Calculated properties

compound	symmetry	system	method	remark	result	lab value
S<sub>8</sub>Sn<sub>2</sub>TiV	P-3m1	-	HSE06+D3(BJ)	-	largest single-site spin moment (m<sub>max</sub>) 1.188 Bohr magnetons	-
CsRbIrCl4Br2	I-4m2	+2.4% biaxial strain in the (001) plane	optB88-vdW	doubtful: the smearing may have much effect on the result	mean density of states in a window of roughly ±0.2 eV centred on E<sub>F</sub> 1.148 states/eV per atom; largest single-site spin moment (m<sub>max</sub>) 0.004 Bohr magnetons	-
copper aluminum telluride	I-42d	-1.5% strain applied along the [001] axis	r2SCAN	-	electron effective mass m* 0.21 mₑ	-
Al<sub>5</sub>Cu<sub>3</sub>	C2/m	at a pressure of 8 GPa	EAM (force field)	-	volume 13 Å^3/atom	-
tetragonal AgRu4MoNb2	P4/mmm, #123	under biaxial strain of -2% in the (001) plane	MACE-MPA-0 (machine-learned potential)	doubtful: it relaxed to a cell whose proportions differ from the given one's by over 8%	volume 15 Å^3/atom	-
vanadium-gallium	Pm-3n	keeping the Mo<sub>3</sub>Ga lattice	r2SCAN	-	net magnetization 0.5 Bohr magnetons per atom	-
Ge<sub>2</sub>NiPt	P2<sub>1</sub>/m	-	PET-OMat-S (machine-learned potential)	-	volume 15 Å^3/atom	-
AgLaO<sub>8</sub>SSe	P3m1	+2.4% equibiaxial strain in (0001), other strain components zero	HSE06	-	mean nearest-neighbour distance 1.720 Å; shortest S–X distance (X in the first shell) 1.470 Å; distance from S to its farthest first-shell neighbor 1.474 Å	-
C4H4GaI3N2	P-1	+0.8% biaxial strain in the (001) plane	r2SCAN+D3(BJ)	-	volume 20 Å^3/atom	unstrained C4H4GaI3N2 (P-1): volume = 19.56 Å³/atom (123 K, diffraction)
MnOs6Al5	Cmmm	-	MACE-MPA-0 (machine-learned potential)	-	bulk modulus K 274 GPa	-
gallium vanadate	Pnc2	-	LDA	-	volume 10 Å^3/atom	-
Mo<sub>2</sub>Nb<sub>4</sub>Ta<sub>3</sub>	P-3m1	-	r2SCAN	doubtful	mean density of states in a window of roughly ±0.2 eV centred on E<sub>F</sub> 0.991 states/eV per atom	-
Re<sub>3</sub>S<sub>4</sub>Te<sub>4</sub>Ti	R3m	-	PBEsol+DMFT	-	largest lasting magnetic moment of any d shell in the paramagnetic regime 0.129 Bohr magnetons; largest instantaneous d-shell magnetic moment 1.558 Bohr magnetons; m*/m<sub>band</sub> 1.031	-
Hf6Zn7	R-3m	-	r2SCAN	-	stiffness matrix element C33 186.5 GPa; stiffness matrix element C44 59.45 GPa; polycrystalline Poisson's ratio ν (Hill average) 0.279; speed of sound (longitudinal, polycrystalline) 4.199 km s⁻¹; transverse sound velocity v<sub>t</sub> of the polycrystalline aggregate 2.326 km s⁻¹; elastic-constant Debye temperature T<sub>D</sub> 298.8 K	-
zinc tin nitride	R3m	space group Cm before optimization	SevenNet-0+D3(BJ) (machine-learned potential)	-	E<sub>f</sub> 0.0 eV per atom	-
AgGaSe<sub>4</sub>Zn<sub>2</sub>	Amm2	-	MACE-MPA-0 (machine-learned potential)	-	E<sub>f</sub> -0.5 eV per atom	-
Ag<sub>2</sub>Cl<sub>6</sub>Hf	R-3	-	r2SCAN+D3(BJ)	-	E<sub>f</sub> -1.5 eV per atom	-
AuK<sub>2</sub>	P6/mmm	-	AM05	-	mean density of states in a window of roughly ±0.2 eV centred on E<sub>F</sub> 0.331 states/eV per atom; ⟨v<sub>F</sub>⟩ 7.076 10⁵ m/s; G<sub>Hill</sub> 2.39 GPa; Young's modulus E in the Hill approximation 6.82 GPa; stiffness matrix element C11 23.94 GPa; stiffness matrix element C12 23.21 GPa	-
Cl<sub>2</sub>Li<sub>5</sub>N	Immm	-	PBEsol+D3(BJ)	-	E<sub>f</sub> -1.3 eV per atom	-
Mn<sub>3</sub>Sc<sub>2</sub>Ta	P4/mmm	-	PBEsol	doubtful	net magnetization 0.6 Bohr magnetons per atom	-
Fe6CoNi5	P2/m	-	MS1	-	calculated E<sub>g</sub> 0.0 eV	-
AgAuSc	I4mm	-	LDA	-	frequency of the lowest Γ-point optical mode (negative values denote imaginary frequencies) 129.9 cm^-1	-
NbW2AgAl5	C2	+1% biaxial strain in the (100) plane, other dimensions held	WC	-	calculated E<sub>g</sub> 0.0 eV	-
ZnHgSSe	P3m1	on the lattice of CdHgSSe	PET-OMat-S (machine-learned potential)	without LO-TO splitting	highest optical phonon frequency at Γ 231 cm^-1	-